First-principles data

DFT-PBEsol gives InP in Cmc21 a volume of 25.3 Å³ per atom. Experiment gives InP (F-43m) a volume of 25.41 Å³/atom (diffraction).
MACE-MPA-0 (machine-learned potential) gives Mo8Al3B in P422 a volume of 14.5 Å³ per atom.
DFT-r2SCAN gives Sr2SnO2SeS in Cm a volume of 20.8 Å³ per atom.
DFT (LDA) predicts that TaPtAl in F-43m has a volume of 17.7 Å³ per atom.
AM05 predicts that orthorhombic osmium diboride (under biaxial strain of +1% in the (001) plane) has a volume of 9.2 Å³ per atom. Experiment gives unstrained OsB2 (Pmmn) a volume of 9.18 Å³/atom (diffraction).
PET-OMAD-S (machine-learned potential) predicts that NaPd3B in P6/mmm has a volume of 14.5 Å³ per atom.
DFT-r2SCAN predicts that ordered ZnS0.4Se0.2Te0.4 in Cm (under biaxial strain of -1% in the (001) plane) has a volume of 23.3 Å³ per atom.
DFT-r2SCAN gives Ba2IrCu in R3m (-1.5% biaxial strain in the (0001) plane) a volume of 34.5 Å³ per atom.